the Pb2OS (001) surface (P4/nmm, #129) was studied in DD-RSH-CAM, with the vacuum from r2SCAN+rVV10, where its ionisation energy by DD-RSH-CAM equals 4.76 eV and its electron affinity by DD-RSH-CAM equals 2.59 eV. the GaAsO4 (100) surface (P-421m, #113) was studied in DD-RSH-CAM, with the vacuum from r2SCAN+rVV10, where its ionisation energy by DD-RSH-CAM equals 10.23 eV and its electron affinity by DD-RSH-CAM equals 6.14 eV. Within DD-RSH-CAM, with the vacuum from r2SCAN+rVV10, the Ca2HgBr6 (0001) surface (R-3, #148) (against: CdTe) is found to have an ionisation energy by DD-RSH-CAM of 8.87 eV and an electron affinity by DD-RSH-CAM of 3.99 eV. Within DD-RSH-CAM, with the vacuum from r2SCAN, the TlAlO2 (0001) surface (R32, #155) is found to have an ionisation energy by DD-RSH-CAM of 5.89 eV and an electron affinity by DD-RSH-CAM of 1.78 eV. the Cs2Ba2Mg3(CO3)6 (0001) surface (R-3, #148) was studied in DD-RSH-CAM, with the vacuum from r2SCAN+rVV10, where its ionisation energy by DD-RSH-CAM equals 5.18 eV and its electron affinity by DD-RSH-CAM equals -2.97 eV. Within DD-RSH-CAM, with the vacuum from r2SCAN+rVV10, the (10-10) surface of wurtzite ZnO (P63mc) is found to have an ionisation energy by DD-RSH-CAM of 8.00 eV and an electron affinity by DD-RSH-CAM of 4.06 eV. Experiment gives it an ionisation energy of 7.82 eV ((10-10) face) and an electron affinity of 4.6 eV ((10-10) face). Within DD-RSH-CAM, with the vacuum from r2SCAN+rVV10, the Pb2HfO6 (110) surface (P42/mnm, #136) is found to have an ionisation energy by DD-RSH-CAM of 9.47 eV and an electron affinity by DD-RSH-CAM of 6.20 eV. the Hg2CdCl6 (0001) surface (P-31m, #162) was studied in DD-RSH-CAM, with the vacuum from r2SCAN+rVV10, where its ionisation energy by DD-RSH-CAM equals 9.39 eV and its electron affinity by DD-RSH-CAM equals 4.45 eV. The (112) surface of NaAs4O6Cl (Cm) was studied in DD-RSH-CAM, with the vacuum from r2SCAN+rVV10, where its ionisation energy by DD-RSH-CAM equals 7.60 eV and its electron affinity by DD-RSH-CAM equals 1.71 eV. Within DD-RSH-CAM, with the vacuum from r2SCAN+rVV10, the In2TeO6 (110) surface (P42/mnm, #136) is found to have an ionisation energy by DD-RSH-CAM of 10.26 eV and an electron affinity by DD-RSH-CAM of 6.08 eV. Within DD-RSH-CAM, with the vacuum from r2SCAN+rVV10, the PbZrSi2O8 (100) surface (Pmma, #51) is found to have an ionisation energy by DD-RSH-CAM of 9.97 eV and an electron affinity by DD-RSH-CAM of 5.69 eV.